Simulation summary

WTe2 (tungsten ditelluride), sheet, +2% uniaxial strain in its plane, at right angles to a shortest lattice vector
functional: PET-OMat-S (machine-learned potential)
strain energy per atom: 4.601 meV per atom
2D uniaxial stress σ (positive in tension): 2.021 N/m

tetragonal CuNdO2 in I41/amd
functional: DFT-HSE06
maximum local spin moment: 2.876 Bohr magnetons

rock-salt niobium carbide
functional: DFT-PBE
electronic DOS in a window of about ±0.2 eV centered on the Fermi energy: 0.372 states/eV per atom
mean Fermi speed: 8.016 10⁵ m/s
direction-averaged Drude plasma frequency: 7.452 eV
(ρλ)_avg over directions: 7.166 10⁻¹⁶ Ω m²

rock-salt tin telluride
functional: DFT-PBEsol
mass per unit volume: 6.621 g/cc
mean NN distance: 3.138 angstrom
lattice parameter a: 6.275 angstrom
average distance from the Te site to its 6 nearest neighbors: 3.138 angstrom
experiment: density 6.44 g/cm³, a = 6.31 Å (rocksalt)

rhombohedral K4CdP2 in R-3m, +1.6% uniaxial strain along [11-20], other dimensions held
functional: SevenNet-l3i5 (machine-learned potential)
strain energy per atom: 0.878 meV per atom
uniaxial tensile stress (negative in compression): 0.468 GPa

trigonal CdZn3S2Se2 in P3m1, -1.2% biaxial strain in the (0001) plane
functional: Stillinger-Weber (force field)
V/N: 22.0 A^3/atom

tetragonal La2CoHfO6 in P4/mmm
functional: DFT-PBEsol
heat of formation: -2.94 eV atom⁻¹

MnFe2O4 in Fd-3m
functional: RPBE
maximum local spin moment: 3.894 Bohr magnetons
experiment: ordered moment 4.6 μB (spinel, powder, for Mn, 4.2 K, mean over tetrahedral A site, about 81% Mn, rest Fe, neutron diffraction)

delta-tantalum nitride in Fm-3m
functional: MACE-MPA-0 (machine-learned potential)
V/N: 11.0 A^3/atom
experiment: TaN (P6/mmm): volume 11.28 Å³/atom (diffraction)

paraelectric lithium niobate, +1% uniaxial strain along [1-100]
functional: PET-MAD-S 1.6 (machine-learned potential)
strain energy per atom: 0.700 meV per atom
uniaxial tensile stress (negative in compression): 2.139 GPa

trigonal Al2GaP2As in P3m1, -1.5% biaxial strain in the (10-10) plane
functional: PBE0@PBE
calculated direct band gap: 3.051 eV

monoclinic MnCl2 (manganese(II) chloride) in C2/m, +2.4% biaxial strain in the (001) plane, other dimensions held
functional: rev-vdW-DF2
net magnetic moment μ: 0.00 μB per atom